First-principles data

Task: estimate the MACE-MPA-0+D3(BJ) (machine-learned potential) result for SeS5 [P1] (remark: doubtful: it relaxed to a cell whose proportions differ from the given one's by over 8%).
Answer: atomic volume 27.3 Å^3/atom

Experimentally, Na2SeO3 (P21/c) has a volume of 14.03 Å³/atom (293 K, diffraction).
Task: estimate the DFT (PBE) result for Na2SeO3 [No. 150] (remark: doubtful: the cell isn't fully relaxed).
Answer: atomic volume 15.4 Å^3/atom

Measurements on BaSnO3 (Pm-3m) find a volume of 13.87 Å³/atom (diffraction).
Task: estimate the rigid-ion Morse (force field) result for cubic BaSnO3.
Answer: atomic volume 14.0 Å^3/atom

Q: What does DFT-LDA give for ZnGeHfSnO6 [R3]?
A: The atomic volume is 11.9 Å^3/atom.

Task: estimate the optB88-vdW result for ordered W0.5Mo0.5HfS2.5Se1.5 [No. 6].
Answer: atomic volume 21.2 Å^3/atom

Task: estimate the DFT (PBE) result for Na3Au3Sb2 [No. 166].
Answer: atomic volume 25.8 Å^3/atom

Experiment gives InGaO3 (P63/mmc) a volume of 11.42 Å³/atom (diffraction).
Q: What does DFT (PBEsol) give for InGaO3 [No. 161]?
A: The atomic volume is 11.0 Å^3/atom.

When GeO2 (P42/mnm) is measured, the volume is 9.26 Å³/atom (diffraction).
Task: estimate the rigid-ion Morse (force field) result for α-PbO2-type GeO2.
Answer: atomic volume 9.3 Å^3/atom

Q: What does DFT (PBEsol) give for Hf3ZrNb2C3N3 [No. 6]?
A: The atomic volume is 11.5 Å^3/atom.

Q: What does optB88-vdW give for ordered Bi2Te0.5S1.5Se [No. 10]?
A: The atomic volume is 29.1 Å^3/atom.

Task: estimate the rVV10 result for GeBiSbS4 [No. 160].
Answer: atomic volume 24.6 Å^3/atom

Q: What does PET-OMat-S (machine-learned potential) give for ordered In0.6Al0.4As0.4Sb0.6 [No. 44]?
A: The atomic volume is 31.1 Å^3/atom.

Task: estimate the DFT (PBE) result for CsCaBrCl2 [P4/mmm].
Answer: atomic volume 34.6 Å^3/atom

Q: What does DFT (PBEsol) give for Ag3La [No. 225]?
A: The atomic volume is 21.8 Å^3/atom.

Experiment gives InBi (P4/nmm) a volume of 29.88 Å³/atom (diffraction).
Q: What does DFT (PBEsol) give for InBi [No. 129]?
A: The atomic volume is 29.1 Å^3/atom.

In experiments on Sb2SeTe2 (R-3m), the volume is 30.32 Å³/atom (302 K, diffraction).
Task: estimate the PBE+D3(BJ) result for Sb2SeTe2 [No. 160].
Answer: atomic volume 29.5 Å^3/atom

Measurements on Na2PtH4 (I4/mmm) find a volume of 13.49 Å³/atom (diffraction).
Task: estimate the SevenNet-0 (machine-learned potential) result for Na2PtH4 [No. 139].
Answer: atomic volume 13.3 Å^3/atom

Q: What does PBE+D3(BJ) give for ordered GaTe0.5Se0.5 [No. 8]?
A: The atomic volume is 27.2 Å^3/atom.

Q: What does DFT (PBEsol) give for CsRb7O4 [R3m]?
A: The atomic volume is 30.6 Å^3/atom.

Q: What does rigid-ion Morse (force field) give for ordered Sn0.125Ge0.125Si0.75O2 [No. 5]?
A: The atomic volume is 14.8 Å^3/atom.

Q: What does DFT (PBE) give for ordered Sn0.25Ge0.5Si0.25O2 [No. 47]?
A: The atomic volume is 10.1 Å^3/atom.

Q: What does DFT (PBE) give for CuPt-ordered InGaSb2 [R3m]?
A: The atomic volume is 33.2 Å^3/atom.

Task: estimate the DFT-LDA result for ordered In0.8Ga0.2Sb0.4As0.6 [No. 8].
Answer: atomic volume 28.8 Å^3/atom

Task: estimate the DFT (PBEsol) result for InSn [No. 221].
Answer: atomic volume 25.9 Å^3/atom

In the lab, MoAlB (Cmcm) shows a volume of 11.61 Å³/atom (diffraction).
Task: estimate the r2SCAN meta-GGA result for MoAlB MAB phase [No. 63].
Answer: atomic volume 11.6 Å^3/atom

Q: What does EAM (force field) give for L12 Ag3Au [No. 221]?
A: The atomic volume is 16.8 Å^3/atom.

Experiment gives TiO2 (P42/mnm) a volume of 10.41 Å³/atom (diffraction).
Task: estimate the r2SCAN+rVV10 result for TiO2 [P3121].
Answer: atomic volume 16.5 Å^3/atom

As measured, CO2 (Pa-3) has a volume of 14.82 Å³/atom (150 K, diffraction).
Q: What does r2SCAN meta-GGA give for alpha-cristobalite-like CO2 [P41212]?
A: The atomic volume is 7.5 Å^3/atom.

Task: estimate the DFT (PBEsol) result for ordered PbHf0.5Ti0.5O3 [No. 123].
Answer: atomic volume 12.9 Å^3/atom

Task: estimate the PET-MAD-S 1.6 (machine-learned potential) result for PbAlGeH [No. 156].
Answer: atomic volume 19.9 Å^3/atom

Task: estimate the PET-OMAD-S (machine-learned potential) result for Ge2Bi2Te5 [No. 8].
Answer: atomic volume 31.3 Å^3/atom

Task: estimate the CHGNet 0.3.0 (machine-learned potential) result for chalcopyrite LiGaTe2.
Answer: atomic volume 30.2 Å^3/atom